At the DFT (PBEsol) level, neutral Hf_i in Hf3TiO8 (P-43m, cubic) (24-atom cell) shows a theoretical widest band gap in the vicinity of the Fermi level of 2.576 eV and a theoretical occupied-unoccupied gap of 0.478 eV.
According to optB88-vdW, neutral V_Cd (site 3 of 3) in Cd3HgZnS5 (P1, triclinic) (30-atom cell) has a theoretical widest band gap in the vicinity of the Fermi level of 1.070 eV and a theoretical occupied-unoccupied gap of 0.000 eV.
At the hybrid DFT (HSE06) level, Zn_As in Ag2AlAsS4 (P1, triclinic) (1 in 4) shows a theoretical widest band gap in the vicinity of the Fermi level of 1.966 eV and a theoretical occupied-unoccupied gap of 0.000 eV.
At the DFT (r2SCAN) level, Se substituting for F in Pb2SO4F2 (C2/c) (1 in 8) shows a theoretical widest band gap in the vicinity of the Fermi level of 2.925 eV and a theoretical occupied-unoccupied gap of 0.680 eV.
According to hybrid DFT (HSE06), rhombohedral BaTiO3 (R3m, rhombohedral) has a theoretical widest band gap in the vicinity of the Fermi level of 4.107 eV and a theoretical occupied-unoccupied gap of 4.107 eV. When BaTiO3 (tetragonal, P4mm) is measured, the band gap is 3.3 eV.
At the DFT (r2SCAN) level, neutral V_Ca in CaTl2O4 (Cmcm, orthorhombic) (42-atom cell) shows a theoretical widest band gap in the vicinity of the Fermi level of 0.482 eV and a theoretical occupied-unoccupied gap of 0.000 eV.
At the hybrid DFT (HSE06) level, Cu2HgSnSSe3 (Cm) shows a theoretical widest band gap in the vicinity of the Fermi level of 0.491 eV and a theoretical occupied-unoccupied gap of 0.491 eV.
According to hybrid DFT (HSE06), neutral V_I (site 2 of 2) in Na2LaTlI6 (R3, rhombohedral) (30-atom cell) has a theoretical widest band gap in the vicinity of the Fermi level of 2.493 eV, a theoretical occupied-unoccupied gap of 1.128 eV, a total magnetization of the cell of 1 μB and a highest spin moment of any atom of 0.255 μB.
According to HSE06+D3(BJ), a vanadium substitutional on Ta in Ta2W2O11 (R-3m, rhombohedral) (1 in 4) has a theoretical widest band gap in the vicinity of the Fermi level of 2.651 eV and a theoretical occupied-unoccupied gap of 2.651 eV.
At the AM05 level, delafossite CuInO2 (R-3m, rhombohedral) shows a theoretical widest band gap in the vicinity of the Fermi level of 0.332 eV and a theoretical occupied-unoccupied gap of 0.332 eV.
At the DSH level, MgCdZnTe3 (Imm2) shows a theoretical widest band gap in the vicinity of the Fermi level of 2.615 eV and a theoretical occupied-unoccupied gap of 2.615 eV.
According to DD-r2SCANH, Re_Ta in M-YTaO4 (1 in 4) has a theoretical widest band gap in the vicinity of the Fermi level of 3.352 eV, a theoretical occupied-unoccupied gap of 3.352 eV, a total magnetization of the cell of 2 μB and a highest spin moment of any atom of 1.035 μB. Experimentally, undoped YTaO4 (C2/c) has a band gap of 5.0 eV (transmittance).